Simulation summary

Crystal	Space group	Theory	Remark	Average volume per atom [Å³ per atom]	lab value
Rb2SnBr2Cl4	I4/mmm, tetragonal	PBEsol	-	30.3	-
BaCaAuO2Cl	P2/m, monoclinic	TM	-	22.1	-
orthorhombic gadolinium orthochromite	-	rigid-ion Morse (force field)	not the ground state	11.6	volume 11.13 Å³/atom (diffraction)
InAl4As4Sb	Imm2, orthorhombic	PET-OMAD-S (machine-learned potential)	-	25.0	-
V2Te3	R-3, rhombohedral	HSE06	not the ground state; doubtful: the cell isn't fully relaxed	25.7	-
Ag3Al4	R-3m, rhombohedral	PBEsol	-	16.3	-
Ti2Co2Cu2GaAl	P-4m2, tetragonal	r²SCAN	-	12.7	-
HfZr2Se2Te4	Cm, monoclinic	optPBE-vdW	-	30.4	-
LaRuIrB2	I-4m2, tetragonal	r²SCAN+SOC	-	15.8	-
Ga2Al3As2Sb3	R3m, rhombohedral	r²SCAN	-	26.7	-
BaZnSi	P6_3/mmc, hexagonal	PET-OMat-S (machine-learned potential)	-	27.4	volume 26.90 Å³/atom (diffraction)
K2NaI3	Immm, orthorhombic	HSE06	-	41.7	-
lanthanum lutetium oxide	C2/m, monoclinic	HSE06	-	14.7	-
sanguite (potassium trichloridocuprate(II))	-	PBEsol	not the ground state	23.6	volume 24.06 Å³/atom (diffraction)
Sr2La2CoTe2O12	R-3, rhombohedral	HSE06	doubtful: two programs disagree under PBEsol	13.1	-
BaLaNiO4	Cmcm	r²SCAN	-	13.7	-
Ta2W2Ir	I4/mmm, tetragonal	r²SCAN	-	16.4	-
TaMoN	R3m, rhombohedral	MACE-MPA-0 (machine-learned potential)	-	12.7	TaMoN (P4/nmm): volume 12.34 Å³/atom (diffraction)
MgNb2Ir2	P4/mbm	PBEsol	-	17.0	-
LaPtSiGe	Amm2, orthorhombic	PBEsol	-	19.9	-
Mg3Ge2	P4_32_12, tetragonal	MACE-MPA-0 (machine-learned potential)	doubtful: it relaxed to a cell whose proportions differ from the given one's by over 8%	20.5	-
MgAl2SnAs4	I-42m, tetragonal	HSE06	doubtful: two programs disagree under PBEsol	25.0	-
CsRb3Sc4S8	R3m, rhombohedral	HSE06	-	24.8	-
W5Ta3Mo	Imm2, orthorhombic	PBEsol	-	16.2	-
Y6Ga2Se9S3	P1, triclinic	PBEsol	-	24.4	-
Mg6CrWN8	Cm, monoclinic	HSE06	-	11.9	-
Zn2SnSe3S	Cm	r²SCAN	-	24.7	-
Cr5Al	P4/mmm	PET-OMat-S (machine-learned potential)	-	12.5	-
Ba2LiAg3In2Ge2	Pmm2, orthorhombic	PET-OMat-S (machine-learned potential)	-	25.8	-
RbKNaCuF6	F-43m, cubic	LDA+U	-	13.1	-
PdGe3P2	P1	HISS	-	18.3	-
Hg2GeTe4	Fmm2	PET-MAD-S 1.6 (machine-learned potential)	-	35.3	-